Computed values

| compound | symmetry | system | expt. | method | remark | result |
|---|---|---|---|---|---|---|
| 3R-MoSSe | R3m | - | - | PBEsol+DMFT | - | highest long-lived on-site d-electron moment in the paramagnetic (PM) phase 0.000 μ_B; maximum instantaneous local moment of a d shell 1.742 μ_B |
| AlGd3C | Pm-3m, #221 | biaxially strained by -2.4% in the (001) plane | - | DFT (PBEsol) | without LO-TO splitting | maximum zone-center phonon frequency (no LO-TO splitting) 321 1/cm |
| anatase titanium(IV) oxide | - | biaxially strained by -0.8% in the (001) plane | TiO2 (I41/amd): thermal conductivity 13.9 W/(m K) (film, 345 nm, in the basal plane, 295 K, beam-offset time-domain thermoreflectance), thermal conductivity 4.3 W/(m K) (film, 345 nm, along c, 295 K, time-domain thermoreflectance); TiO2 (anatase, I41/amd): thermal conductivity 5.7 W/(m K) (300 nm polycrystalline sputtered film, through-thickness, electrical conductivity below 3 S/m, pulsed light heating thermoreflectance) | PET-OMat-S (machine-learned potential) | - | orientation-averaged phonon thermal conductivity at 300 K 8.066 W m⁻¹ K⁻¹; κ_L perpendicular to c at 300 K 9.788 W m⁻¹ K⁻¹; c-axis κ_lat at 300 K 4.624 W m⁻¹ K⁻¹; directionally averaged lattice thermal conductivity at 300 K without isotope scattering 8.086 W m⁻¹ K⁻¹ |
| AgCuLa2 | R3m, #160 | - | - | PET-OMat-S (machine-learned potential) | - | enthalpy of formation -0.06 eV/atom |
| Ga3Zn3Ti | R-3m, #166 | - | - | r²SCAN+SOC | - | enthalpy of formation -0.22 eV/atom |
| AuScMg2 | P4mm, #99 | - | - | PET-OMat-S (machine-learned potential) | - | lowest zone-center optical phonon frequency (negative if imaginary) 108.9 1/cm |
| GaZn2AgSe4 | I-42m, #121 | +2.4% [110] uniaxial strain | - | DFT (PBEsol) | - | lowest zone-center optical phonon frequency (negative if imaginary) 44.70 1/cm |
| Zn2LiNaCs2O4 | Cm, #8 | - | - | DFT (PBEsol) | doubtful | directional harmonic mean hole mass ⟨1/m_h*⟩⁻¹ 1.388 m₀ |
| sodium hexafluorobismuthate (NaBiF6) | P312, #149 | - | - | HISS | - | theoretical E_gap 6.85 eV |
| AlLuMgO4 | Imma, #74 | +2% strain along [010], no Poisson relaxation | - | DFT (PBEsol) | without LO-TO splitting | maximum zone-center phonon frequency (no LO-TO splitting) 647 1/cm |
| YScSe3 | P21/m, #11 | at the lattice parameters of ScBiSe3 | - | r2SCAN meta-GGA | - | lowest zone-center optical phonon frequency (negative if imaginary) 46.47 1/cm |
| AlN | F-43m | +1.5% uniaxial strain along [111] | - | PET-OMat-S (machine-learned potential) | - | strain energy E_s 2.944 meV/atom; uniaxial stress σ (positive in tension) 5.955 GPa |
| In2Ga5P3As4 | R3m | - | - | SCAN+rVV10 | - | directional harmonic mean hole mass ⟨1/m_h*⟩⁻¹ 0.182 m₀ |
| Mg2CaSb2 | P-3m1, #164 | - | volume 28.51 Å³/atom (diffraction) | DFT (PBEsol) | - | V/N 27.9 A^3/atom |
| platinum (Pt) | - | +3% strain along [001], no Poisson relaxation | unstrained Pt (Fm-3m): band gap 0 eV (a metal, no gap) | HSE06 hybrid DFT | - | theoretical E_gap 0.00 eV |
| NaKS | P63/mmc, #194 | - | - | MACE-MPA-0 (machine-learned potential) | - | V/N 26.4 A^3/atom |
| GaAl3As4 | P-3m1 | - | - | HSE12s | - | V/N 18.2 A^3/atom |
| Li2KRbS2 | P4mm, #99 | - | - | WC | - | enthalpy of formation -1.25 eV/atom |
| AgZn2AlO4 | I-42m | - | - | DFT-LDA | - | directional harmonic mean hole mass ⟨1/m_h*⟩⁻¹ 2.250 m₀ |
| ZrCuIn | F-43m | on the lattice of ZrAuIn | - | HSEsol | - | lowest zone-center optical phonon frequency (negative if imaginary) 143.5 1/cm |
| BeKBr3 | Cmc21, #36 | - | - | MS1 | - | V/N 32.6 A^3/atom |
| YMgAl | Imma | - | - | HSE06 hybrid DFT | - | V/N 22.8 A^3/atom |
| Li4OBr2 | I4/mmm, #139 | +2.25% strain along [110], no Poisson relaxation | - | DFT (PBEsol) | without LO-TO splitting | maximum zone-center phonon frequency (no LO-TO splitting) 516 1/cm |
| Al2AgNaS4 | I-4, #82 | +2% (001) biaxial strain, out-of-plane dimension fixed | - | r2SCAN meta-GGA | - | lowest zone-center optical phonon frequency (negative if imaginary) 56.37 1/cm |
| Hg3SnMg2Se3Te3 | Cm, #8 | - | - | TASK | - | CBM effective mass 0.13 m₀ |
| LaTeF | R-3m, #166 | - | - | AM05 | doubtful: it includes the strain energy of another functional's geometry | enthalpy of formation -2.62 eV/atom |
| PbIn2HgCl4 | C2/m, #12 | - | - | DFT-LDA | - | V/N 26.4 A^3/atom |
| ScNbO4 | Cmc21 | +1.6% biaxial strain in the (001) plane | - | HSE06 hybrid DFT | - | V/N 12.9 A^3/atom |
| Al3Ni2Co | P-3m1, #164 | - | - | HSE06 hybrid DFT | - | mean density of states in a window of roughly ±0.2 eV centred on E_F 0.493 states/eV per atom |
| Ti6O | P-31m | +2.4% uniaxial strain along [0001] | unstrained Ti6O (P-31m): volume 15.43 Å³/atom (diffraction) | r²SCAN-L | - | V/N 15.4 A^3/atom |
| Ag3As11 | Cm, #8 | - | - | HSE06 hybrid DFT | - | V/N 25.3 A^3/atom |
| α-ditantalum carbide | P-3m1, #164 | under +3.6% shear between [11-20] and [1-100] | - | r2SCAN meta-GGA | without LO-TO splitting | maximum zone-center phonon frequency (no LO-TO splitting) 683 1/cm |